Calculated properties

Co3 Ga1 [Pm-3m, No. 221], (001)-plane biaxial strain: +2%
functional: OFR2
density of states within about 0.2 eV of the Fermi energy: 0.962 states/eV per atom
mean Fermi speed: 2.144 10⁵ m/s
near-EF spin polarization: -79.61 %
highest spin moment of any atom: 1.508 Bohr magnetons
strain energy: 1.051 meV per atom
avg. in-plane stress (+ = tension): 0.812 GPa

brookite (titanium dioxide), -0.75% [100] uniaxial strain
functional: DFT (r2SCAN)
maximum first-shell O–neighbour separation r_max: 2.057 Å
average Poisson strain: 0.258 %

Ca2 Mo1 O6 Sc1 [C2/m, No. 12]
functional: DFT-PBEsol
heat of formation: -2.94 eV atom⁻¹

Nb1 Se5 Te3 Zr3 [P3m1, No. 156], in the NbMo3Se5Te3 lattice
functional: r2SCAN+D3(BJ)
calculated Eg: 0.00 eV

As1 Na2 S2 Sc1 Se2 [P2/m, No. 10]
functional: hybrid DFT (HSE06)
calculated direct gap Eg,dir: 2.227 eV
hole effective mass (harmonic mean over directions): 0.390 mₑ

Cu2O (cuprous oxide) [Pn-3m, No. 224]
functional: PET-OMAD-S (machine-learned potential)
V/N: 12.6 Å3/atom
measured: volume 12.97 Å³/atom (diffraction)

C2 N3 Si2 V3 [R3m, No. 160]
functional: DFT (LDA)
density of states within about 0.2 eV of the Fermi energy: 0.562 states/eV per atom
near-EF spin polarization: 7.88 %
highest spin moment of any atom: 0.353 Bohr magnetons

Mn3FePd2 [P4/mmm]
functional: MACE-MPA-0 (machine-learned potential)
heat of formation: -0.08 eV atom⁻¹

VPt4Si5 [P3m1], +0.8% biaxial strain in the (0001) plane
functional: DFT-PBEsol
density of states within about 0.2 eV of the Fermi energy: 0.379 states/eV per atom
strain energy: 1.927 meV per atom
avg. in-plane stress (+ = tension): 2.439 GPa

Ga2 N6 Na3 Tl3 [P-6, No. 174]
functional: revTPSS
calculated Eg: 0.00 eV

Ti5ZnCd2 [I4/mmm]
functional: PET-OMAD-S (machine-learned potential)
shear modulus (VRH average): 50.99 GPa
modulus of elasticity (Hill average): 131.2 GPa
elastic tensor component C11: 141.8 GPa
elastic tensor component C12: 93.88 GPa
elastic tensor component C13: 72.68 GPa
elastic tensor component C33: 159.3 GPa

C10H18Br2N4S2Sn [P-1, No. 2], +2.4% strain along the [010] axis, no transverse cell relaxation
functional: optB88-vdW
remark: doubtful: the cells may differ in a second way, such as a distortion that only some of them made, so their differences needn't come from the stated change
hole effective mass (harmonic mean over directions): 4.968 mₑ

Cd2 K1 Pb2 Rb3 [Pm, No. 6]
functional: HSEsol
calculated Eg: 0.39 eV

rhombohedral potassium niobate
functional: hybrid DFT (HSE06)
unit cell dimension a: 5.671 Å
c-axis lattice parameter: 6.983 Å
crystallographic density Dx: 4.611 g/cm^3
mean nearest-neighbor separation: 2.049 Å
d_min(Nb–first shell): 1.873 Å
maximum first-shell Nb–neighbour separation r_max: 2.159 Å
measured: KNbO3 (orthorhombic, Amm2): density 4.617 g/cm³

Ni3 V1 Zr2 [R-3m, No. 166]
functional: DFT (r2SCAN)
heat of formation: -0.30 eV atom⁻¹

Al2 As1 Ga1 P2 [I4mm, No. 107], (110)-plane biaxial strain: +1.5%
functional: PET-OMAD-S (machine-learned potential)
strain energy: 4.803 meV per atom
avg. in-plane stress (+ = tension): 2.958 GPa

Os1 Pd8 [I4/mmm, No. 139]
functional: r2SCAN+D3(BJ)-ATM
magnetization M: 0.39 Bohr magnetons per atom

C8H6F3NO [P-1]
functional: HSE06+D3(BJ)
remark: without LO-TO splitting
highest-frequency Γ mode without LO–TO splitting: 3520 cm^-1

Al1 As2 Ga4 P3 [Imm2, No. 44]
functional: DFT (r2SCAN)
polycrystalline longitudinal sound velocity: 5.965 km s⁻¹
polycrystalline transverse sound velocity: 3.505 km s⁻¹
ΘD (elastic): 417.5 K

6R-TaS2 [R3m], -2.4% uniaxial strain along [1-100]
functional: OFR2
density of states within about 0.2 eV of the Fermi energy: 0.572 states/eV per atom

In3Al2P5 [R3m], -3% biaxial strain in the (11-20) plane
functional: optPBE-vdW
calculated Eg: 0.84 eV
measured: In3Al2P5 (alloy, P63mc): band gap 2.23 eV (nanostructure, 300 K, photoluminescence)

In2 Se8 Zn5 [I-4m2, No. 119]
functional: SevenNet-0 (machine-learned potential)
elastic tensor component C44: 23.92 GPa
Poisson's ratio from the Hill-averaged bulk and shear moduli: 0.309
polycrystalline longitudinal sound velocity: 3.533 km s⁻¹
polycrystalline transverse sound velocity: 1.858 km s⁻¹
ΘD (elastic): 208.9 K

C1 N3 Nb3 Ti1 [P3m1, No. 156]
functional: r2SCAN+rVV10
calculated Eg: 0.00 eV

Ni1 Ta1 Te5 [Cmcm, No. 63]
functional: DFT (LDA)
heat of formation: -0.22 eV atom⁻¹

Ti2TaNi [P4/mmm]
functional: MACE-MPA-0 (machine-learned potential)
remark: doubtful: it relaxed to a cell whose proportions differ from the given one's by over 8%
V/N: 15.5 Å3/atom

MgZrO3 [R-3]
functional: HSE12s
calculated Eg: 6.60 eV

Ge1 Mn2 Se4 [I-42m, No. 121]
functional: DFT (r2SCAN)
remark: doubtful: it relaxed to a cell whose proportions differ from the given one's by over 8%
bulk modulus B: 31 GPa

Rb2Ga2As2O [C2/m]
functional: TASK
calculated Eg: 1.86 eV

Br4 C4 S3 [P-1, No. 2]
functional: DFT (LDA)
V/N: 20.0 Å3/atom

Fe2Pt3Pd7 [C2/m]
functional: DFT-PBEsol
density of states within about 0.4 eV of the Fermi energy: 1.039 states/eV per atom
near-EF spin polarization: -22.73 %
highest spin moment of any atom: 3.305 Bohr magnetons

ordered In0.5Al1.5O3 [C2/m, No. 12]
functional: hybrid DFT (HSE06)
calculated direct gap Eg,dir: 5.119 eV

Mg4 O16 Te3 W1 [C2, No. 5], (001)-plane biaxial strain: -1%
functional: hybrid DFT (HSE06)
calculated direct gap Eg,dir: 4.338 eV
strain energy: 2.128 meV per atom
avg. in-plane stress (+ = tension): -2.848 GPa